Computed values

[DFT (r2SCAN)] monoclinic Cu2SiS3 in Cc, V substituting for Si, 1 in 6: calculated largest spacing between adjacent energy levels near the Fermi level = 0.792 eV, calculated occupied-unoccupied gap = 0.129 eV; vs expt.: undoped Cu2SiS3 (Cc): band gap 2.56 eV (powder)
[TASK] AuGaTe2 in P1, triclinic, cadmium incorporated on the gallium sublattice (next to 1 Au and 4 Te), 1 in 8: calculated largest spacing between adjacent energy levels near the Fermi level = 0.843 eV, calculated occupied-unoccupied gap = 0.000 eV
[hybrid DFT (HSE06)] ordered Hf0.25Zr0.75O2 in C222, orthorhombic, yttrium incorporated on the zirconium sublattice (site 1 of 2), 1 in 12 (remark: doubtful: the run may have ended in a false, metastable or unconverged electronic or spin state): calculated largest spacing between adjacent energy levels near the Fermi level = 5.283 eV, calculated occupied-unoccupied gap = 0.000 eV, maximum local spin moment = 0.159 Bohr magnetons
[OFR2] InGa2As3 in P31m, Ge substituting for As (next to 4 Ga), 1 in 18: calculated largest spacing between adjacent energy levels near the Fermi level = 0.237 eV, calculated occupied-unoccupied gap = 0.000 eV
[hybrid DFT (HSE06)] TiSn3S4Te4 in Cm, monoclinic, neutral sulfur vacancy defect (site 3 of 3), 24-atom cell: calculated largest spacing between adjacent energy levels near the Fermi level = 0.390 eV, calculated occupied-unoccupied gap = 0.390 eV
[DSH] chromyl fluoride (CrO2F2) in P21/c, monoclinic (remark: doubtful: this method may have relaxed the cell to another structure than the given one): calculated largest spacing between adjacent energy levels near the Fermi level = 7.184 eV, calculated occupied-unoccupied gap = 7.184 eV
[hybrid DFT (HSE06)] Hf2ZrNi4Sb4 in I-42m, tetragonal, neutral interstitial antimony, 33-atom cell: calculated largest spacing between adjacent energy levels near the Fermi level = 0.586 eV, calculated occupied-unoccupied gap = 0.000 eV
[DD-r2SCANH] ThOHCl in R-3m, rhombohedral, neutral oxygen vacancy defect, 32-atom cell: calculated largest spacing between adjacent energy levels near the Fermi level = 3.520 eV, calculated occupied-unoccupied gap = 2.188 eV
[DD-r2SCANH] SrSnO3 in C2221: calculated largest spacing between adjacent energy levels near the Fermi level = 5.042 eV, calculated occupied-unoccupied gap = 5.042 eV; vs expt.: SrSnO3 (Pnma): band gap 3.93 eV
[DFT (PBEsol)] β-beryllium oxide, selenium incorporated on the beryllium sublattice, 6.25% Se: calculated largest spacing between adjacent energy levels near the Fermi level = 1.661 eV, calculated occupied-unoccupied gap = 1.661 eV; vs expt.: undoped BeO (P63mc): band gap 10.4 eV
[hybrid DFT (HSE06)] Sr4GeS5 in I4, tetragonal (remark: doubtful: the cell's symmetry or starting geometry may have kept it from a lower structure): calculated largest spacing between adjacent energy levels near the Fermi level = 3.216 eV, calculated occupied-unoccupied gap = 3.216 eV
[DFT (PBEsol)] Li2BaGeO4 in I-42m, tetragonal: calculated largest spacing between adjacent energy levels near the Fermi level = 3.865 eV, calculated occupied-unoccupied gap = 3.865 eV
[MS-PBEl] NaAg2Cl3 in I4/mmm, tetragonal, bromine incorporated on the chlorine sublattice (next to 5 Ag and 1 Na), 1 in 15: calculated largest spacing between adjacent energy levels near the Fermi level = 1.657 eV, calculated occupied-unoccupied gap = 1.657 eV
[r2SCAN+SOC] ordered Sn0.5Ge0.5O2 in Pmmm, orthorhombic: calculated largest spacing between adjacent energy levels near the Fermi level = 1.583 eV, calculated occupied-unoccupied gap = 1.583 eV
[OFR2] ordered ZnSn0.5Ge0.5N2 in I-4, tetragonal: calculated largest spacing between adjacent energy levels near the Fermi level = 0.743 eV, calculated occupied-unoccupied gap = 0.743 eV
[HSE12s] BaSi4O9 in P-6c2, Te substituting for Si (6-fold site), 1 in 8: calculated largest spacing between adjacent energy levels near the Fermi level = 4.892 eV, calculated occupied-unoccupied gap = 4.892 eV